DFT results

LaMnSi2 in Cmcm, No. 63
functional: r2SCAN+rVV10
density of states within about 0.2 eV of the Fermi level: 0.308 states/eV per atom
spin polarisation near the Fermi level: -3.16 %
largest spin moment on one atom: 2.238 μB
measured: ordered moment = 2.07 μB (for Mn, 2 K, neutron powder diffraction)

ordered K0.8Na0.2Cl in C2/m, No. 12
functional: LDA
volume: 27 Å³/atom

Li5Al4 in C2/m, Ge substituting for Al (next to 3 Al and 11 Li), 1 in 32
functional: LDA
remark: doubtful: it includes the strain energy of another functional's geometry
substitution energy: -0.5 eV

ordered Mg0.5Zn0.5O in P-4m2, No. 115
functional: HSE06@PBE
calculated band gap: 3.6 eV
measured: Mg0.5Zn0.5O (alloy, P63mc): band gap = 4.5 eV (film)

gamma-indium(II) selenide, two-dimensional structure, 3 layers thick
functional: r2SCAN
electron affinity: 4.5 eV
measured: InSe (layered, R3m): electron affinity = 4.45 eV (few layers)

WTiO4(010) in Cmmm, No. 65, 10.3 Å thin film
functional: optB88-vdW
surface energy: 1.1 J/m2

SnGe3 in P3m1, neutral Sn vacancy (site 2 of 2), 32-atom cell, Ge-rich
functional: r2SCAN
remark: doubtful
formation energy: 0.7 eV

Hf2PdAl3 in R-3m, No. 166, silver atom occupying a palladium lattice site, 1 out of 4
functional: PBE
lattice constant a: 5.327 Å
lattice constant c: 12.67 Å
mean distance from the doped site to its 6 nearest neighbours: 2.652 Å
change in volume per atom: 0.721 %

beta-trisilicon tetranitride(0001), 7.3 Å thin film
functional: rev-vdW-DF2
calculated smallest direct gap: 2.050 eV
measured: bulk Si3N4 (cubic spinel, Fd-3m): band gap = 4.8 eV (powder, soft X-ray absorption and emission spectroscopy)

ordered Hf0.75Ti0.25O2 in Immm, No. 71
functional: PBEsol
calculated band gap: 2.6 eV

ordered GaTe0.5Se0.5 in P-3m1, No. 164, two-dimensional structure, 1-layer
functional: PBE+D3(BJ)
cleavage energy: 0.3 J/m2

CuAlTe2 (copper aluminum telluride) in I-42d, No. 122, (110) surface plane, 8.5 Å thin film
functional: WC
ionization potential: 4.7 eV

zinc-blende aluminium arsenide(110), 8.1 Å thin film
functional: HSE06@PBE
electron affinity: 3.9 eV
measured: AlAs (zincblende, F-43m): electron affinity = 3.5 eV (298 K)

WC-type niobium mononitride(11-20), 7.3 Å thin film
functional: PBE
work function: 3.6 eV
measured: NbN (phase not stated): work function = 3.92 eV

ordered ZnSe0.5Te0.5(11-20) in R3m, No. 160, 4.2 Å thin film
functional: PBE
mean distance to the nearest neighbour: 2.459 Å
distance between the film's outermost nuclei: 2.785 Å
shortest distance between two atoms: 2.405 Å

Cd3Hg2S3Se2 in R3m, (11-20) surface, 4.3 Å film
functional: r2SCAN
surface energy: 0.3 J/m2

tetragonal PbTiO3 in P4mm
functional: r2SCAN
mean electronic relative permittivity: 5.942
long-wavelength refractive index (mean over directions): 2.438
measured: electronic permittivity = 6.25, refractive index = 2.668 (ceramic, at 633 nm)

Ti2CoCu(010) in P2_1/m, No. 11, 7.5 Å thin film
functional: PBEsol
density of states within about 0.2 eV of the Fermi level: 1.018 states/eV per atom

HfSiO4 (hafnium orthosilicate) in I4_1md, No. 109
functional: PBEsol
remark: doubtful: the cell and its end members may not have kept one structure
energy of mixing from SiO2 and HfO2 in the P42/mnm structure: 158.8 meV/atom

SnGeSSe3 in Cm, No. 8, two-dimensional structure, 2 layers thick
functional: PBE+D3(BJ)
remark: doubtful
electron affinity: 5.6 eV

Na2AgAs in Cmcm, No. 63
functional: HSE06@PBE
calculated band gap: 1.2 eV

γ-cuprous bromide in F-43m, No. 216
functional: PBE
volume: 23 Å³/atom
measured: volume = 23.03 Å³/atom (diffraction)

ZnNiTe2(10-10) in P-3m1, No. 164, 11.0 Å thin film
functional: r2SCAN
density of states within about 0.2 eV of the Fermi level: 0.595 states/eV per atom

SnGe2 in P3m1, No. 156, silicon atom occupying a germanium lattice site (next to 4 Sn), 1 out of 16
functional: PBE
substitution energy: 0.2 eV

PtPdTe2Se2 in Pm, No. 6
functional: vdW-DF-cx
density of states within about 0.2 eV of the Fermi level: 0.432 states/eV per atom

ZrSiC2(10-10) in P6_3mc, No. 186, 8.6 Å thin film
functional: PBE
electron affinity: 2.5 eV

TaWMo(11-20) in P3m1, No. 156, 11.3 Å thin film
functional: PBE
mean distance to the nearest neighbour: 2.707 Å
distance between the film's outermost nuclei: 9.106 Å
shortest distance between two atoms: 2.661 Å

Si3C2Ge in C2, neutral C vacancy (site 2 of 3), 36-atom cell
functional: PBE
mean outward shift of the defect site's first shell of neighbours: 0.076 Å
largest shift of a host atom: 0.452 Å

high-pressure rhombohedral KO3Cl(11-20), 11.4 Å thin film
functional: HSE06@PBE
calculated band gap: 6.7 eV
measured: bulk KO3Cl (P21/m): band gap = 8.0 eV (reflection and photoemission yield spectra)

ordered W0.75Mo0.25S2 in Pmm2, No. 25, bromine atom occupying a sulfur lattice site (site 2 of 4), 1 out of 16
functional: SevenNet-0+D3(BJ) (machine-learned potential)
substitution energy: 0.7 eV

ordered NiGe0.25Si0.75 in Pm, No. 6, neutral antisite silicon on the germanium sublattice, supercell size: 32 atoms, reference: pure elements
functional: PET-OMat-S (machine-learned potential)
formation energy: -0.4 eV

SnGeSc2In2Se8 in C222, No. 21
functional: r2SCAN
remark: doubtful: it includes the strain energy of another functional's geometry
energy of mixing from GeScInSe4 and SnScInSe4 in the I-4m2 structure: -1.572 meV/atom